Simulation summary

Formula	Space group	Functional	Result	lab value
monoclinic Y2PtO5	C2/m	PET-MAD, harmonic, on a structure that the potential relaxed and DFT didn't	lowest zone-center optical phonon frequency (MLIP, imaginary shown as negative) 112 cm^-1; ML-potential frequency of the top Gamma-point phonon excluding the LO shift 645 cm^-1; minimum phonon frequency over cell-doubling q-points with a machine-learned interatomic potential (negative values denote imaginary frequencies) 49 cm^-1; imaginary soft-mode frequency from an ML potential (most negative value, 0 if none) 0 cm^-1; phonon ω_max (MLIP) 673 cm^-1; average vibrational frequency calculated with a machine-learned force field 346 cm^-1	-
trigonal Rh2Sn6Ge	P-3m1	PET-MAD, harmonic, on a structure that the potential relaxed and DFT didn't	lowest zone-center optical phonon frequency (MLIP, imaginary shown as negative) 6 cm^-1; ML-potential frequency of the top Gamma-point phonon excluding the LO shift 251 cm^-1; minimum phonon frequency over cell-doubling q-points with a machine-learned interatomic potential (negative values denote imaginary frequencies) 3 cm^-1; imaginary soft-mode frequency from an ML potential (most negative value, 0 if none) 0 cm^-1; phonon ω_max (MLIP) 251 cm^-1; average vibrational frequency calculated with a machine-learned force field 130 cm^-1	-
Ir3Pt2P2	R-3m	PET-MAD, harmonic, on a structure that the potential relaxed and DFT didn't	lowest zone-center optical phonon frequency (MLIP, imaginary shown as negative) 61 cm^-1; ML-potential frequency of the top Gamma-point phonon excluding the LO shift 415 cm^-1; minimum phonon frequency over cell-doubling q-points with a machine-learned interatomic potential (negative values denote imaginary frequencies) 32 cm^-1; imaginary soft-mode frequency from an ML potential (most negative value, 0 if none) 0 cm^-1; phonon ω_max (MLIP) 453 cm^-1; average vibrational frequency calculated with a machine-learned force field 193 cm^-1	-
orthorhombic HfGe3	Pmma	PET-MAD, harmonic, on a structure that the potential relaxed and DFT didn't	lowest zone-center optical phonon frequency (MLIP, imaginary shown as negative) -24 cm^-1; ML-potential frequency of the top Gamma-point phonon excluding the LO shift 318 cm^-1; minimum phonon frequency over cell-doubling q-points with a machine-learned interatomic potential (negative values denote imaginary frequencies) -24 cm^-1; imaginary soft-mode frequency from an ML potential (most negative value, 0 if none) -24 cm^-1; phonon ω_max (MLIP) 318 cm^-1	-
PdAgGa2	C2/m	PET-MAD, harmonic, on a structure that the potential relaxed and DFT didn't	lowest zone-center optical phonon frequency (MLIP, imaginary shown as negative) 14 cm^-1; ML-potential frequency of the top Gamma-point phonon excluding the LO shift 225 cm^-1; minimum phonon frequency over cell-doubling q-points with a machine-learned interatomic potential (negative values denote imaginary frequencies) 7 cm^-1; imaginary soft-mode frequency from an ML potential (most negative value, 0 if none) 0 cm^-1; phonon ω_max (MLIP) 232 cm^-1; average vibrational frequency calculated with a machine-learned force field 121 cm^-1	-
Ti3Al	P63/mmc	PET-OMat, harmonic, on a structure that the potential relaxed and DFT didn't	lowest zone-center optical phonon frequency (MLIP, imaginary shown as negative) 107 cm^-1; ML-potential frequency of the top Gamma-point phonon excluding the LO shift 335 cm^-1; minimum phonon frequency over cell-doubling q-points with a machine-learned interatomic potential (negative values denote imaginary frequencies) 39 cm^-1; imaginary soft-mode frequency from an ML potential (most negative value, 0 if none) 0 cm^-1; phonon ω_max (MLIP) 335 cm^-1; average vibrational frequency calculated with a machine-learned force field 209 cm^-1	-
rhombohedral Ga	R-3m	PET-MAD, harmonic, on a structure that the potential relaxed and DFT didn't	lowest zone-center optical phonon frequency (MLIP, imaginary shown as negative) 110 cm^-1; ML-potential frequency of the top Gamma-point phonon excluding the LO shift 182 cm^-1; minimum phonon frequency over cell-doubling q-points with a machine-learned interatomic potential (negative values denote imaginary frequencies) 24 cm^-1; imaginary soft-mode frequency from an ML potential (most negative value, 0 if none) 0 cm^-1; phonon ω_max (MLIP) 201 cm^-1; average vibrational frequency calculated with a machine-learned force field 119 cm^-1	Ga (Cmce): highest zone-centre phonon 246 cm⁻¹ (Raman scattering)
monoclinic Ba2Ge2Bi	C2/m	PET-MAD, harmonic, on a structure that the potential relaxed and DFT didn't	lowest zone-center optical phonon frequency (MLIP, imaginary shown as negative) 40 cm^-1; ML-potential frequency of the top Gamma-point phonon excluding the LO shift 220 cm^-1; minimum phonon frequency over cell-doubling q-points with a machine-learned interatomic potential (negative values denote imaginary frequencies) 23 cm^-1; imaginary soft-mode frequency from an ML potential (most negative value, 0 if none) 0 cm^-1; phonon ω_max (MLIP) 222 cm^-1; average vibrational frequency calculated with a machine-learned force field 96 cm^-1	-
monoclinic ScTaO3S	C2/m	PET-MAD, harmonic, on a structure that the potential relaxed and DFT didn't	lowest zone-center optical phonon frequency (MLIP, imaginary shown as negative) 68 cm^-1; ML-potential frequency of the top Gamma-point phonon excluding the LO shift 740 cm^-1; minimum phonon frequency over cell-doubling q-points with a machine-learned interatomic potential (negative values denote imaginary frequencies) 41 cm^-1; imaginary soft-mode frequency from an ML potential (most negative value, 0 if none) 0 cm^-1; phonon ω_max (MLIP) 764 cm^-1; average vibrational frequency calculated with a machine-learned force field 350 cm^-1	-
orthorhombic Sn2WO4	Pnc2	PET-MAD, harmonic, on a structure that the potential relaxed and DFT didn't	lowest zone-center optical phonon frequency (MLIP, imaginary shown as negative) 10 cm^-1; ML-potential frequency of the top Gamma-point phonon excluding the LO shift 879 cm^-1; minimum phonon frequency over cell-doubling q-points with a machine-learned interatomic potential (negative values denote imaginary frequencies) 4 cm^-1; imaginary soft-mode frequency from an ML potential (most negative value, 0 if none) 0 cm^-1; phonon ω_max (MLIP) 879 cm^-1; average vibrational frequency calculated with a machine-learned force field 282 cm^-1	-
orthorhombic NdPd3H4	Imm2	PET-OMat, harmonic, on a structure that the potential relaxed and DFT didn't	lowest zone-center optical phonon frequency (MLIP, imaginary shown as negative) 40 cm^-1; ML-potential frequency of the top Gamma-point phonon excluding the LO shift 1231 cm^-1; minimum phonon frequency over cell-doubling q-points with a machine-learned interatomic potential (negative values denote imaginary frequencies) 17 cm^-1; imaginary soft-mode frequency from an ML potential (most negative value, 0 if none) 0 cm^-1; phonon ω_max (MLIP) 1249 cm^-1; average vibrational frequency calculated with a machine-learned force field 483 cm^-1	-
monoclinic TiSbCO5	C2/m	PET-MAD, harmonic, on a structure that the potential relaxed and DFT didn't	lowest zone-center optical phonon frequency (MLIP, imaginary shown as negative) 35 cm^-1; ML-potential frequency of the top Gamma-point phonon excluding the LO shift 1599 cm^-1; minimum phonon frequency over cell-doubling q-points with a machine-learned interatomic potential (negative values denote imaginary frequencies) 23 cm^-1; imaginary soft-mode frequency from an ML potential (most negative value, 0 if none) 0 cm^-1; phonon ω_max (MLIP) 1664 cm^-1; average vibrational frequency calculated with a machine-learned force field 445 cm^-1	-